Calculated properties

HfTa2N [P4/nmm], (110) surface plane
functional: DFT-PBEsol
surface energy γ: 2.27 J m⁻²

ZnTi6N4 [P-3m1]
functional: DFT-r2SCAN
remark: the magnetic order is undecided
max. atomic moment: 0.15 μ_B
magnetization: 0.05 T
abs(P(E_F)): 1 %

anti-CdI2-type tantalum hemicarbide
functional: rev-vdW-DF2
volume: 13.8 Å3/atom
experiment: volume = 13.77 Å³/atom (293 K, diffraction)

Ca3InN3 [P63/m]
functional: DFT-HSE06
computed energy gap: 1.45 eV

Li2Sn2Se3 [P21/c], (100) surface plane
functional: r2SCAN+rVV10
E_vac − E_VBM: 4.70 eV

SrGa2B2O7 [Cmcm], (110) surface plane
functional: DFT-r2SCAN
remark: with the NH3 split
adsorption energy of NH3 at a cation site: -1.00 eV

Ba2RhCu [P63/mmc], (0001) surface plane
functional: RPBE
RPBE adsorption energy of N: 0.64 eV

MgCd2S3 [Cmc21], (310) surface plane
functional: r2SCAN+rVV10
surface energy γ: 0.60 J m⁻²

ordered In0.75Al0.25P [P-43m]
functional: derived from a search for surface states (r2SCAN+rVV10)
semilocal E_g(surface)/E_g(bulk): 87 %

SrBiGaTiO6 [R3]
functional: r2SCAN+U
bulk modulus B: 124 GPa

orpiment (arsenic trisulfide), (010) surface plane
functional: r2SCAN+rVV10
surface energy γ: 0.17 J m⁻²

NiZr2S4 [C2/m]
functional: DFT-r2SCAN
volume: 18.4 Å3/atom

ordered In0.5Ga0.5O [Pbca]
functional: DFT-r2SCAN
formation energy: -1.51 eV atom⁻¹

chalcopyrite CdSnSb2, F_i defect
functional: the study of a defect (r2SCAN+rVV10, against HSE06's band edges)
E_f(defect) at E_F = (E_V + E_C)/2 for the most favorable chemical potentials: 1.02 eV
interstitial E_f at E_F = E_g/2 (elemental chemical potential): -2.68 eV

thortveitite-type indium disilicate, Fe_i defect
functional: the study of a defect (r2SCAN, against HSE06's band edges)
E_f(defect) at E_F = (E_V + E_C)/2 for the most favorable chemical potentials: 0.60 eV
interstitial E_f at E_F = E_g/2 (elemental chemical potential): 0.60 eV

hcp iron, C_i defect
functional: DFT-r2SCAN
E_b of one added C atom: 0.67 eV
ΔV_rel(C_i): 5.0 Å3
net spin moment change of the simulation cell after inserting one carbon atom: -2.21 μ_B

HfCuGe [Pnma], (112) surface plane
functional: DFT-r2SCAN
work function: 4.37 eV

NaCaBN2 [I-4m2]
functional: DFT-r2SCAN
density: 1.92 g cm⁻³
decomposition energy (negative if stable): 65 meV atom⁻¹
cohesive energy E_c: 4.81 eV atom⁻¹

tribarium silicate [I4/mcm]
functional: r2SCAN (on a learned potential's structures, which DFT didn't relax again where its forces were small, with any size correction from that potential's own relaxations)
copper interstitial migration energy along the most favorable pathway: 0.969 eV

K2ZnSnTe4 [I-42m]
functional: DFT-r2SCAN
density: 4.75 g cm⁻³
decomposition energy (negative if stable): -3 meV atom⁻¹
cohesive energy E_c: 2.72 eV atom⁻¹

Mn2VO5 [C2/c]
functional: r2SCAN+U
G: 55 GPa
Young's modulus: 142 GPa

ilmenite-type magnesium metagermanate
functional: DD-r2SCANH with spin-orbit coupling
E_g^dir − E_g (DD-r2SCANH): 0.12 eV

PuNiC2 [Amm2]
functional: DFT-r2SCAN
formation energy: -0.23 eV atom⁻¹

TiIrSn [F-43m]
functional: r2SCAN+rVV10
bulk modulus B: 162 GPa

AgGe7Te16 [I-4]
functional: r2SCAN+rVV10
density: 5.78 g cm⁻³
decomposition energy (negative if stable): 74 meV atom⁻¹
cohesive energy E_c: 2.96 eV atom⁻¹
density of states at the Fermi level: 0.37 per eV per atom

Hf36CSe18 [P3m1], no spin
functional: DFT-r2SCAN
computed energy gap: 0.00 eV

Ca2PbN2 [P42/mbc]
functional: DFT-r2SCAN
bulk modulus B: 72 GPa

HfZr2N3 [P-3m1], (10-11) surface
functional: r2SCAN+rVV10
work function: 3.09 eV

Er2Ti2O7 [Fd-3m]
functional: HSE06 with spin-orbit coupling where it matters, at 300 K
remark: without spin-orbit coupling
n-type DOS effective mass m_d* at the HSE06 level: 1.63 m₀

Ga2V4O9 [P-3c1]
functional: DFT-HSE06
computed smallest direct band-gap energy E_g,dir: 2.34 eV

Ni2Cu3Ga8 [Cmmm]
functional: DFT-r2SCAN
average formation energy E_f for a vacancy set: 0.19 eV

Ga2Si2O7 [C2/m]
functional: DFT-r2SCAN
volume: 10.4 Å3/atom